{"compound": "Cr₃Li₃O₈Ti", "space_group": "#12", "method": "PBE+U", "net magnetization [μB/atom]": 0.20}
{"compound": "FeP₂S₆V", "space_group": "#5", "system": "+1% biaxial strain in the (001) plane", "method": "r²SCAN+rVV10", "net magnetization [μB/atom]": 0.10}
{"compound": "Mg₂MnSe₃", "space_group": "#12", "system": "+2% biaxial strain in the (100) plane", "method": "PBEsol", "net magnetization [μB/atom]": 0.00}
{"compound": "Hf2VSe6", "system": "sheet", "method": "WC", "net magnetization [μB/atom]": 0.13}
{"compound": "GeNi₂Ru", "space_group": "#225", "method": "PBE", "remark": "doubtful", "net magnetization [μB/atom]": 0.09}
{"compound": "CrTiCN", "space_group": "Cm", "system": "+1.5% biaxial strain in the (001) plane, other dimensions held", "method": "r²SCAN+rVV10", "net magnetization [μB/atom]": 0.00}
{"compound": "VBr3", "system": "sheet, +1% biaxial strain in its plane", "method": "HSE06", "net magnetization [μB/atom]": 0.50}
{"compound": "Sr4CoMoO8", "space_group": "Cmmm", "method": "r2SCAN", "net magnetization [μB/atom]": 0.00}
{"compound": "TlCoAlF6", "space_group": "P321", "method": "r2SCAN", "net magnetization [μB/atom]": 0.33}
{"compound": "Ba₄MnO₁₀Ti₂", "space_group": "#139", "method": "r2SCAN", "net magnetization [μB/atom]": 0.18}
{"compound": "fcc Ni", "measured": "saturation moment per atom = 0.606 μB (extrapolated to 0 K)", "method": "r2SCAN", "net magnetization [μB/atom]": 0.73}
{"compound": "CoFeNiPt", "space_group": "#47", "system": "at 4.5 GPa", "measured": "Fe0.25Co0.25Ni0.25Pt0.25 (alloy, Fm-3m) at ambient pressure: saturation moment per atom = 1.464 μB (magnetization isotherm at 50 K)", "method": "PBE", "net magnetization [μB/atom]": 1.37}
{"compound": "CaMn₄O₈", "space_group": "#166", "method": "r2SCAN", "net magnetization [μB/atom]": 0.77}
{"compound": "BBiMnO₄", "space_group": "#64", "method": "PBE+U", "net magnetization [μB/atom]": 0.00}
{"compound": "BCo₄Y", "space_group": "#191", "measured": "net moment = 0.47 μB/atom (with saturation not fully attained at 9 T, at a low temperature, by magnetisation measurements, on a polycrystal)", "method": "r2SCAN", "net magnetization [μB/atom]": 0.75}
{"compound": "AgCs₂F₆Ti", "space_group": "#225", "system": "on the lattice of Rb2AgTiF6", "method": "PBE", "net magnetization [μB/atom]": 0.10}